First-principles data

Crystal; Symmetry; experiment; Method; Volume [Å3/atom]
Fr2CrI4; I4/mmm; -; r2SCAN+U+rVV10; 45
CsAuC2; P4/mmm; -; r²SCAN; 30
Zr5Si2Sb; I4/mcm; -; r²SCAN; 20
La11Ni4Zn9; Cmmm; -; r²SCAN; 24
La2PdCuZn4; Amm2; -; r²SCAN; 19
Cu13CrSi3S16; P-43n; -; r²SCAN; 17
C21H16O3; P21; -; r2SCAN+rVV10; 9
NaGaSn2F8; P-1; -; r²SCAN; 15
KCu4Cl7; Pmn21; -; r2SCAN+U+rVV10; 23
Mn3Au5; C2/m; -; r²SCAN; 17
C3H10N2O3; P21/c; volume = 7.91 Å³/atom (293 K, diffraction); r2SCAN+rVV10; 7
KCe2CuSe4; Cmcm; -; r2SCAN+rVV10; 28
Pd5CdAl4; P4/mmm; -; r²SCAN; 15
VRu6Si5; Cmmm; -; r²SCAN; 13
Sr2AgAu3As4; P-4m2; -; r²SCAN; 22
LaMgSi; P4/nmm; -; r²SCAN; 24
ordered InI0.75Cl0.25; Cmmm; -; r2SCAN+rVV10; 38
RbK2ZnCl5; I4/mcm; -; r2SCAN+rVV10; 27
Cs2PdPu3O12; C2/m; -; r²SCAN; 17
CsTaCl2F4; P42/mcm; -; r²SCAN; 26
CsCoRhF6; Imma; -; r2SCAN+U; 16
K5HF4; R-3m; -; r²SCAN; 19
La2USe5; Pnma; -; r2SCAN+rVV10; 26
Sb3SeI4Cl3; P3m1; -; r2SCAN+rVV10; 36
C34H28N4; C2/m; volume = 10.25 Å³/atom (296 K, diffraction); r2SCAN+rVV10; 10
InCl2F; Immm; -; r2SCAN+rVV10; 22
BiCdO2At; P21/m; -; r2SCAN+rVV10; 23
Ti4SnC2; R-3m; -; r²SCAN; 14
Bi2NiInO6; Pc; -; r2SCAN+U; 13
Na2LaYTe4; P2/m; -; r2SCAN+rVV10; 33
LiScGe2O6; P21/c; -; r²SCAN; 12
KClF4; I4/mcm; -; r²SCAN; 17